DFT results

MgZn2In2Se6 (P1) was studied in DFT (PBEsol), where its average volume per atom equals 26 Å³ per atom.
face-centered tetragonal In was studied in MACE-MPA-0 (machine-learned potential) (remark: doubtful: it relaxed to a cell whose proportions differ from the given one's by over 8%), where its average volume per atom equals 27 Å³ per atom. In the lab, it shows a volume of 26.02 Å³/atom (diffraction).
Within PET-OMat-S (machine-learned potential), TaNb<sub>2</sub> (Cmmm) is found to have an average volume per atom of 18 Å³ per atom.
CsCl-type MgO was studied in DFT (r2SCAN), where its average volume per atom equals 9 Å³ per atom. In experiments on MgO (Fm-3m), the volume is 9.33 Å³/atom (diffraction).
NbNi<sub>3</sub> (P6<sub>3</sub>/mmc) was studied in MACE-MPA-0 (machine-learned potential), where its average volume per atom equals 12 Å³ per atom. In the lab, NbNi3 (Pmmn) shows a volume of 12.44 Å³/atom (diffraction).
VNbC<sub>2</sub> (R-3m) was studied in DFT (r2SCAN), where its average volume per atom equals 10 Å³ per atom.
Within DFT (PBEsol), MgAlIn<sub>2</sub> (I-4m2) is found to have an average volume per atom of 22 Å³ per atom.
Sn<sub>2</sub>SiGeO<sub>8</sub> (I-4m2) was studied in rVV10, where its average volume per atom equals 12 Å³ per atom.
La<sub>3</sub>AuS<sub>6</sub> (P-1) (-2.4% equibiaxial strain in (001)) was studied in DFT (r2SCAN), where its average volume per atom equals 26 Å³ per atom.
Ba<sub>2</sub>Mg<sub>4</sub>P<sub>2</sub>SbAs (I4mm) was studied in DFT (LDA), where its average volume per atom equals 29 Å³ per atom.
Within revPBE0, Li2Cd2PSb (R3m) is found to have an average volume per atom of 22 Å³ per atom.
LiAsCO (Cmcm) was studied in DFT (LDA), where its average volume per atom equals 17 Å³ per atom.